crystal & symmetry & case & method & remark & result & observed \\
\hline
orthorhombic Mo2W & No. 69 & (001) slab, 13.5-Å-thick slab & PET-OMat-S (machine-learned potential) & - & γ_surf 2.80 J/m2 & - \\
B4 zinc(II) oxide & - & N at the O position, substitution level 1/18 & GGA-PBE & - & total spin moment per cell 0.999 μB; highest spin moment of any atom 0.300 μB & - \\
orthorhombic TiScN2 & No. 59 & - & LDA & - & formation energy per atom -2.35 eV/atom & - \\
trigonal AlScN2 & No. 156 & (11-20) slab, 8.3-Å-thick slab & GGA-PBEsol & - & ionization potential 4.34 eV & - \\
orthorhombic SnSi3 & No. 51 & (100) slab, H-capped slab of thickness 5.9 Å & GGA-PBEsol & - & CBM depth below vacuum 3.59 eV & - \\
trigonal Al2GaSb3 & No. 156 & (11-20) slab, 6.5-Å-thick slab & PET-MAD-S 1.6 (machine-learned potential) & - & γ_surf 0.65 J/m2 & - \\
trigonal B6PN5 & No. 157 & - & r²SCAN & doubtful: it includes the strain energy of another functional's geometry & formation energy per atom -0.82 eV/atom & - \\
rhombohedral TiHfC2 & No. 166 & neutral Ti-on-Hf antisite defect, calculated in a cell of 28 atoms & LDA & - & mean outward relaxation of the nearest neighbours around the defect -0.047 Å; maximum change in position of a host atom 0.048 Å & - \\
trigonal Ge5C & No. 156 & (11-20) slab, 5.7-Å-thick slab & LDA & doubtful: it includes the strain energy of another functional's geometry & γ_surf 0.64 J/m2 & - \\
zinc-blende silicon carbide & - & (110) slab, H-capped slab of thickness 15.5 Å & r²SCAN & doubtful: it includes the strain energy of another functional's geometry & surface energy γ relative to the bulk crystal and gas-phase H2 -0.043 J/m2 & - \\
orthorhombic titanium monosilicide (TiSi) & No. 65 & (010) slab, 10.5-Å-thick slab & GGA-PBE & - & mean nearest-neighbour distance 2.633 Å; distance between the top and bottom atomic planes of the slab 8.575 Å; shortest nearest-neighbor distance 2.632 Å & - \\
Ge4TeSe3 & R3m & - & LDA & - & Hill shear modulus 33.06 GPa; Young's modulus E in the Hill approximation 81.15 GPa; C11 115.0 GPa; C12 27.78 GPa; C13 31.36 GPa; C33 57.61 GPa & - \\
CoRuSi4 & P4/mmm & - & AM05 & - & average DOS within approximately ±0.4 eV of the Fermi level 0.406 states/eV per atom & - \\
trigonal Li2Na2Se3S & No. 156 & - & revPBE & doubtful: the cell and its end members may not have kept one structure & ΔH_mix relative to NaLiS2 (P3m1) and NaLiSe2 (P3m1) 17.18 meV per atom & - \\
chalcopyrite ZnGeP2 & I-42d & (110) surface, 5.8 Å film & HSE03 & - & CBM depth below vacuum 5.02 eV & ZnGeP2 (I-42d): electron affinity = 3.58 eV \\
tetragonal Cu3Se2 & No. 113 & (100) slab, 9.4-Å-thick slab & r²SCAN & - & calculated energy band gap 0.00 eV & - \\
carbon (C) & - & substitutional Li atom in a sheet, 2.08% Li-doped & r²SCAN & doubtful & CBM depth below vacuum 4.19 eV & - \\
cubic niobium monocarbide (NbC) & No. 216 & (110) slab, 6.8-Å-thick slab & GGA-PBE & - & mean nearest-neighbour distance 2.031 Å; distance between the top and bottom atomic planes of the slab 5.136 Å; shortest nearest-neighbor distance 2.017 Å & - \\
orthorhombic Ca122 (CaFe2As2) & No. 69 & - & LAK & doubtful & average DOS within approximately ±0.4 eV of the Fermi level 0.566 states/eV per atom & - \\
monoclinic Al3Ga2InP6 & No. 8 & Sn at the Ga position (site 2 of 2), substitution level 1/6 & SevenNet-l3i5+D3(BJ) (machine-learned potential) & - & substitution energy E_sub 0.60 eV & - \\
SnPbGe6Te8 & Cm & - & r²SCAN & - & formation energy per atom -0.11 eV/atom & - \\
IrNi2Pt2Al5 & Cm & - & WC & doubtful: it includes the strain energy of another functional's geometry & formation energy per atom -0.76 eV/atom & - \\
orthorhombic In2SeS & No. 31 & (100) slab, 6.1-Å-thick slab & GGA-PBE & - & mean nearest-neighbour distance 2.502 Å; distance between the top and bottom atomic planes of the slab 4.689 Å; shortest nearest-neighbor distance 2.384 Å & - \\
tetragonal ZrHfN2 & No. 123 & - & SevenNet-0 (machine-learned potential) & - & Hill shear modulus 98.57 GPa; Young's modulus E in the Hill approximation 263.6 GPa; C11 394.5 GPa; C12 248.2 GPa; C13 166.7 GPa; C33 476.2 GPa & - \\
tetragonal TaK2SbO6 & No. 123 & N at the O position (next to 2 Ta), 16.7% N-doped & optB88-vdW & - & total spin moment per cell 1.018 μB; highest spin moment of any atom 0.791 μB & - \\
hexagonal close-packed zirconium & - & (0001) slab, 15.4-Å-thick slab & GGA-PBEsol & - & vacuum work function 4.29 eV & Zr (P63/mmc): work function = 4.05 eV (photoelectric measurement) \\
monoclinic TaHf2C3 & No. 12 & (100) slab, 20.4-Å-thick slab & GGA-PBE & doubtful: it includes the strain energy of another functional's geometry & γ_surf 1.64 J/m2 & - \\
tetragonal AgCo & No. 123 & - & GGA-PBEsol & - & volume per atom 13.6 Å³ per atom & - \\
rhombohedral NbTaC2 & No. 166 & - & GGA-PBE & - & formation energy per atom -0.64 eV/atom & - \\
monoclinic Ni2Pt4IrCoSi8 & No. 8 & - & PW91 & doubtful: it includes the strain energy of another functional's geometry & ΔH_mix relative to IrPt2NiSi4 (Pm) and CoPt2NiSi4 (Pm) 0.620 meV per atom & - \\
tetragonal aluminium arsenate (AlAsO4) & No. 82 & - & LDA & - & electron effective mass 0.62 m₀ & - \\
AuCu3-type YSn3 & Pm-3m & (111) surface, 13.4 Å film & PW91 & doubtful & average DOS within approximately ±0.2 eV of the Fermi level 0.548 states/eV per atom & - \\